compound & space group & system & theory & remark & net magnetization [μ_B/atom] & expt. \\
\hline
RbCrVCl6 & P-31c & +1.5% equibiaxial strain in (0001) & DFT (PBEsol) & - & 0.67 & - \\
Mo2Re2S3Te5 & P3m1 & under an applied pressure of 0.5 GPa & r2SCAN+rVV10 & - & 0.08 & - \\
SrMnO3 (strontium manganite) & R-3c & FM spin arrangement & DFT (PBEsol) & - & 0.60 & - \\
GdCoPbSi2 & Aem2 & under an applied pressure of 5 GPa & DFT (PBEsol) & - & 1.37 & - \\
CeTeF & P4/nmm & - & DFT (r2SCAN) & - & 0.33 & - \\
D022 VPt3 & I4/mmm & +2.4% biaxial strain in the (001) plane & DFT (r2SCAN) & - & 0.26 & unstrained VPt3 (I4/mmm): saturation moment per atom = 0.025 μB (4.2 K, high-field magnetization to 150 kOe) \\
CoPt4Ni3 & I4/mmm & - & DFT (PBEsol) & - & 0.68 & - \\
PuIr2Si2 & P4/nmm & - & DFT (PBEsol) & not the ground state & 1.00 & - \\
hexagonal rubidium hexafluoromanganate(IV) & - & FM spin arrangement & DFT (PBEsol) & - & 0.33 & - \\
VSn2PtSe8 & P3m1 & +0.8% axial strain in the [0001] direction & hybrid DFT (HSE06) & - & 0.09 & - \\
KRbU2O6 & Fm-3m & - & sX-LDA & - & 0.20 & - \\
IrCo3 & Imm2 & +1.6% equibiaxial strain in (001) & DFT (PBEsol) & - & 1.29 & - \\
EuOBr & P4/nmm & +0.8% uniaxial strain along [001] & HSE06+D3(BJ) & - & 2.00 & - \\
CrIBr2 & C2 & FM spin arrangement & DFT (LDA) & - & 0.75 & - \\
Sr8Ir4Fe3Co & R3m & - & rVV10 & - & 0.64 & - \\
RbFeF6 & R-3m & 120° spiral spin structure & LDA+U & - & 0.00 & - \\
GdY3Cu2O8 & Amm2 & +1% axial strain in the [010] direction & DFT (r2SCAN) & - & 0.50 & - \\
Co2HfZr2S8 & C2/m & on the lattice of Mn2HfZr2S8 & hybrid DFT (HSE06) & - & 0.15 & - \\
CsCl-type CoSi & Pm-3m & -1.6% uniaxial strain along [001] & rSCAN & - & 0.45 & - \\
Cd2Mn2SSe3 & P1 & under uniaxial strain of +2.4% in the [001] direction, other dimensions fixed & AK13 & - & 0.00 & - \\
Sc2IrCrO8 & Cmmm & - & MS-B86bl & - & 0.25 & - \\
FeCN2 (iron(II) carbodiimide) & P63/mmc & - & r2SCAN+rVV10 & not the ground state & 1.00 & - \\
MnSn4 & Fmmm & - & WC & - & 0.00 & - \\
PuIn2 & Cmmm & - & optB86b-vdW & not the ground state & 0.00 & - \\
Cr2TiNbN4 & Cm & - & DFT (PBEsol) & - & 0.00 & - \\
HfZr2VN4 & Cm & - & HISS & - & 0.00 & - \\
TiFe4Ir & F-43m & +1.2% axial strain in the [001] direction & rVV10 & - & 1.20 & - \\
Co5Ni & Cmmm & under uniaxial strain of +1.6% in the [100] direction, other dimensions fixed & DFT (PBEsol) & - & 1.46 & - \\
Rb2AgCrI6 & P-3m1 & - & MS1 & - & 0.30 & - \\
ScNiO3 & Pnma & ferromagnetic (110) sheets with alternating magnetization & DFT (PBEsol) & - & 0.00 & - \\
MnCo3Ga4 & P4/mmm & - & AM05 & - & 0.30 & - \\
CrSnO2 & P63/mmc & 90° spiral spin structure & DFT (PBEsol) & - & 0.00 & - \\